DFT results

When LaLuO3 in Pnma is calculated with r²SCAN, of the electrons alone, at long wavelengths, the refractive index is 2.090 and the birefringence is 0.053.
We ran r²SCAN, of the electrons alone, at long wavelengths on K2Si3O7 in R-3m, #166 and found that its refractive index is 1.643 and its birefringence is 0.024.
We ran r²SCAN, of the electrons alone, at long wavelengths on γ-tellurium dioxide in P212121, #19 and found that its refractive index is 2.135 and its birefringence is 0.113. In the lab, TeO2 (phase not stated) shows a refractive index of 2.35 (visible). In the lab, TeO2 (tellurite, Pbca) shows a size of the birefringence of 0.35 (single crystal, at 671 nm).
We ran r²SCAN, of the electrons alone, at long wavelengths on SrPbO2 in C2/c, #15 and found that its refractive index is 2.318 and its birefringence is 0.074.
When Na3AgBr4 in Pm-3m, #221 is calculated with r²SCAN, of the electrons alone, the refractive index is 1.825 and the birefringence is 0.000.
We ran PBEsol, of the electrons alone, at long wavelengths on Ho2MgTiO6 in P21/m and found that its refractive index is 2.226 and its birefringence is 0.059.
When HfZrSe3S3 in Pm is calculated with r²SCAN, of the electrons alone, the refractive index is 2.962 and the birefringence is 0.896.
We ran r²SCAN, of the electrons alone, at long wavelengths on Be7GeN6 in R-3m, #166 and found that its refractive index is 2.136 and its birefringence is 0.146.
We ran r²SCAN, of the electrons alone, at long wavelengths on NaOH in P21 and found that its refractive index is 1.515 and its birefringence is 0.030. Measurements on NaOH (orthorhombic, Cmcm) find a refractive index of 1.472 (at 589 nm, greatest principal value).
When brannerite-type magnesium metavanadate is calculated with r²SCAN, of the electrons alone, at long wavelengths, the refractive index is 2.160 and the birefringence is 0.376.
We ran r²SCAN, of the electrons alone, at long wavelengths on TaNS in Pmmn and found that its refractive index is 2.974 and its birefringence is 1.265.
We ran PBEsol, of the electrons alone, at long wavelengths on LiMgF3 in R-3 and found that its refractive index is 1.420 and its birefringence is 0.003.
When BaSb2O6 (barium antimonate) in P-31m, #162 is calculated with r²SCAN, of the electrons alone, at long wavelengths, the refractive index is 1.799 and the birefringence is 0.132.
We ran r²SCAN, of the electrons alone, at long wavelengths on PbZrO3 in R3c and found that its refractive index is 2.348 and its birefringence is 0.053. Measurements on PbZrO3 (Pbam) find a refractive index of 2.18 (at 589 nm, middle principal value).
We ran PBEsol, of the electrons alone on brannerite-type zinc metavanadate and found that its refractive index is 2.456 and its birefringence is 0.307.
When MgB2C2 in I4/mcm, #140 is calculated with r²SCAN, of the electrons alone, at long wavelengths, the refractive index is 3.700 and the birefringence is 0.704.
We ran r²SCAN, of the electrons alone, at long wavelengths on alpha-LiAlO2 in R-3m and found that its refractive index is 1.706 and its birefringence is 0.049. As measured, LiAlO2 (phase not stated) has a refractive index of 1.6223 (at 589 nm, middle principal value).
When NaBe4TaO7 in F-43m is calculated with r²SCAN, of the electrons alone, at long wavelengths, the refractive index is 1.868 and the birefringence is 0.000.
When NaBF4 (sodium tetrafluoroborate) in I-42m, #121 is calculated with r²SCAN, of the electrons alone, at long wavelengths, the refractive index is 1.328 and the birefringence is 0.007. In experiments on NaBF4 (ferruccite), the refractive index is 1.3012 (at 589 nm, orthorhombic).
We ran r²SCAN, of the electrons alone, at long wavelengths on ScTa3N6 in R-3, #148 and found that its refractive index is 3.109 and its birefringence is 0.128.
When NaZr2N3 in P-3m1, #164 is calculated with r²SCAN, of the electrons alone, at long wavelengths, the refractive index is 2.703 and the birefringence is 0.776.
We ran r²SCAN, of the electrons alone on AgLaTe2 in P-421m, #113 and found that its refractive index is 2.931 and its birefringence is 0.169.
We ran r²SCAN, of the electrons alone, at long wavelengths on MgH2 (magnesium hydride) in R3, #146 and found that its refractive index is 1.842 and its birefringence is 0.000. As measured, MgH2 (alpha, rutile type, P42/mnm) has a refractive index of 1.96 (at 589.3 nm, along c, optical measurement).
We ran r²SCAN, of the electrons alone, at long wavelengths on Na2TeO3 (sodium tellurite) in Cm, #8 and found that its refractive index is 1.789 and its birefringence is 0.162.